Simulation summary

[revPBE] B1 ZrN(001) surface, 13.7 Å thin film (remark: doubtful: it includes the strain energy of another functional's geometry): surface energy = 1.11 J/m²
[GGA-PBE] Ga5CoY [P4/mmm], neutral Ga_Y, 28-atom supercell: density of states within about 0.4 eV of the Fermi level = 0.396 states/eV per atom
[HSE06@PBE] Na2Se, (110) thin film, t ≈ 10 Å, outermost Na atoms replaced with Li: computed band gap = 3.12 eV
[GGA-PBE] ordered Sn0.5Si0.5C [R3m], In_Si, 1 out of 7: substitution energy = 2.25 eV
[GGA-PBEsol] ordered Ga0.5Al0.5P0.25Sb0.75 [R3m], neutral P_Ga (next to 3 P and 1 Sb), 32-atom supercell: density of states within about 0.4 eV of the Fermi level = 0.085 states/eV per atom
[rev-vdW-DF2] Sc2Ge2S5 [P-3m1]: lattice constant a = 3.761 Å, lattice constant c = 15.18 Å, density = 3.533 g/cm³, mean distance to the nearest neighbour = 2.597 Å, mean spacing of the layers = 15.18 Å
[optB88-vdW] ordered W0.5Mo0.5Se2 [Pmmn], atomically thin sheet, 1-layer: hole mass (harmonic mean over directions) = 0.563 m_e
[LDA] Y2Sr2CP2 [P-6m2]: density of states within about 0.4 eV of the Fermi level = 0.299 states/eV per atom
[r²SCAN] Sn(001) surface [Cmce], 6.5 Å thin film (remark: doubtful: it includes the strain energy of another functional's geometry): surface energy = 0.27 J/m² [lab value: Sn (phase not stated): mean surface energy 0.685 J/m² (at high temperature, zero creep)]
[LDA+U] calcite-type CoCO3, Cd_Co, 1 out of 8 (remark: not the ground state): net spin moment of the cell = 21 μB, largest spin moment on one atom = 2.665 μB
[r2SCAN+D3(BJ)] TaTiSi2 [P-6m2], neutral V_Ta, 36-atom supercell: density of states within about 0.4 eV of the Fermi level = 0.481 states/eV per atom
[LDA] wurtzite ZnS(10-10) surface [P63mc], 10.0 Å thin film: electron affinity = 4.22 eV [lab value: ZnS (cubic, F-43m): electron affinity 3.9 eV (298 K)]
[WC] Fe2PtNi [Pmmm], (110) surface, 4.2 Å film: density of states within about 0.2 eV of the Fermi level = 1.154 states/eV per atom, spin polarisation near the Fermi level = -61.28 %, largest spin moment on one atom = 2.927 μB
[HSE06@PBE] SnSSe(110) surface [Imma], 10.6 Å thin film: ionization potential = 6.38 eV
[GGA-PBEsol] TaGaSr2O6 [I4/m]: lattice constant a = 5.549 Å, lattice constant c = 7.935 Å [lab value: a = 5.577 Å (X-ray powder diffraction)]
[r²SCAN] bcc Ta(110) surface, 7.0 Å thin film: work function = 4.86 eV [lab value: work function 4.8 eV (bcc, single crystal, (110) face, thermionic emission)]
[rev-vdW-DF2] ordered RuCl1.5Br1.5 [Amm2] (remark: doubtful): density of states within about 0.4 eV of the Fermi level = 0.572 states/eV per atom
[WC] PdFe3(010) surface [Cmmm], 6.3 Å thin film: net moment = 2.19 μB per atom
[MACE-MPA-0 (machine-learned potential)] Na2BaS2 [P-3m1]: volume = 27.7 Å³ per atom
[LDA] ordered Mo0.5W0.5FeGa2Ge2 [I-42m] (remark: doubtful: the cell and its end members may not have kept one structure): energy of mixing from MoFeGa2Ge2 and WFeGa2Ge2 in the P-4m2 structure = -1.519 meV/atom
[LAK] rhombohedral BiI3 [R-3], sheet, 2 layers: electron affinity = 3.69 eV
[GGA-PBE] Pt3NiSi4 [I4mm], neutral V_Si (next to 1 Ni and 5 Pt), 32-atom supercell: mean outward shift of the defect site's first shell of neighbours = 0.029 Å, largest shift of a host atom = 0.120 Å
[r2SCAN+D3(BJ)] ordered W0.5Mo0.5Te0.25S0.75Se [Pm]: volume = 20.1 Å³ per atom
[LDA] Bi2SSeTe [R3m]: computed smallest direct gap = 0.181 eV